* B1 CdSe: r2SCAN (remark: without LO-TO splitting) highest optical phonon frequency at Γ 92 1/cm; vs measured: CdSe (P63mc): zone-centre TO phonon = 166 cm⁻¹ (300 K)
* Al<sub>5</sub>C<sub>3</sub>N (space group P6<sub>3</sub>mc, #186), uniaxially strained by +1% along [11-20], zero transverse strain: PBEsol ε(0) 15.6
* HfAl<sub>2</sub>Mn<sub>3</sub> (space group P4/mmm, #123): PET-OMat-S (machine-learned potential) (remark: doubtful: it relaxed to a cell whose proportions differ from the given one's by over 8%) formation enthalpy -0.23 eV atom⁻¹
* InGa<sub>3</sub>Sb<sub>2</sub>As<sub>2</sub> (space group Pm, #6): r2SCAN highest Γ-point phonon frequency of the simulation cell 243.2 1/cm, ΔH<sub>mix</sub> relative to InGa<sub>3</sub>Sb<sub>4</sub> (Pm) and InGa<sub>3</sub>As<sub>4</sub> (Pm) 29.28 meV per atom
* Sc<sub>2</sub>ZrPdPt<sub>2</sub> (space group C2/c, #15), +1% (001) biaxial strain: PBEsol calculated E<sub>gap</sub> 0.00 eV
* NaTlIn2Cl4 (space group P2/m): LDA (remark: doubtful) reciprocal of the direction-averaged inverse hole effective mass 0.361 m_0
* HgBiOSe (space group C2, #5), fixed HgBiOS cell: PBEsol ε(0) 43.3
* HfSnSSe<sub>3</sub> (space group P3m1, #156), at a pressure of 2 GPa: r²SCAN+D3(BJ) calculated lowest direct bandgap 1.605 eV
* fct CoPt, ε_[001] = -1%, uniaxial: SevenNet-l3i5 (machine-learned potential) atomic volume 13.5 Å³ per atom; vs measured: unstrained CoPt (P4/mmm): volume = 13.34 Å³/atom (diffraction)
* InGaPSb (space group P3m1, #156), -1% (0001) biaxial strain: PET-OMat-S (machine-learned potential) atomic volume 28.0 Å³ per atom
* NbMoS3Se (space group P3m1), +0.75% uniaxial strain along [11-20]: SCAN+rVV10 atomic volume 19.4 Å³ per atom
* Hf<sub>3</sub>Au (space group Pm-3n, #223): r2SCAN cell length a 5.440 Å, density 15.11 g/cm³, average nearest-neighbor distance 2.800 Å
* BaAl<sub>2</sub>Sn<sub>2</sub> (space group I4/mmm, #139): HSE06 (remark: doubtful: it relaxed to a cell whose proportions differ from the given one's by over 8%) atomic volume 28.0 Å³ per atom
* SrCaBi<sub>2</sub>O<sub>6</sub> (space group R3, #146): N12 v<sub>t</sub> (polycrystal) 2.486 km/s, Debye temperature derived from elastic moduli 333.7 K
* WTi<sub>2</sub>Pt (space group P4/mmm, #123): PET-OMAD-S (machine-learned potential) C<sub>44</sub> 71.49 GPa, Voigt-Reuss-Hill Poisson ratio ν<sub>VRH</sub> 0.336, longitudinal sound velocity v<sub>l</sub> (polycrystalline) 4.702 km/s, v<sub>t</sub> (polycrystal) 2.335 km/s, Debye temperature derived from elastic moduli 314.8 K
* RaGaO<sub>6</sub>I (space group P312, #149): PBEsol reciprocal of the direction-averaged inverse hole effective mass 2.013 m_0, G<sub>VRH</sub> 40.26 GPa, VRH-averaged elastic modulus E 105.4 GPa, C<sub>11</sub> 182.2 GPa, C<sub>12</sub> 84.79 GPa
* CoAuAg<sub>2</sub> (space group R3m, #160): EAM (force field) G<sub>VRH</sub> 40.64 GPa, VRH-averaged elastic modulus E 110.5 GPa, C<sub>11</sub> 204.9 GPa, C<sub>12</sub> 107.2 GPa, C<sub>13</sub> 89.08 GPa, C<sub>33</sub> 201.9 GPa
* Mo<sub>2</sub>CrMn<sub>3</sub> (space group R-3m, #166), +0.5% (0001) biaxial strain: r²SCAN+rVV10 calculated E<sub>gap</sub> 0.00 eV
* MgHf3C4 (space group Pm-3m): HISS lowest zone-center optical phonon frequency (negative if imaginary) 125.7 1/cm
* SnGe2Pb5 (space group R3m): PBEsol DOS within ~0.2 eV of E<sub>F</sub> 0.248 states/eV per atom
* Ba<sub>2</sub>CaSnTe<sub>4</sub> (space group P2/m, #10): HSE06 calculated E<sub>gap</sub> 1.94 eV
* WZrSi<sub>2</sub> (space group Imm2, #44): HSE06 (remark: without LO-TO splitting) highest optical phonon frequency at Γ 446 1/cm
* AlBN<sub>2</sub> (space group P-4m2, #115), +2% (001) biaxial strain: HSE06 calculated lowest direct bandgap 4.318 eV
* GeSi<sub>5</sub> (space group Imm2, #44), ε_[010] = -1.5%, uniaxial: Tersoff (force field) strain energy E<sub>s</sub> 2.029 meV per atom, uniaxial stress σ (positive in tension) -2.098 GPa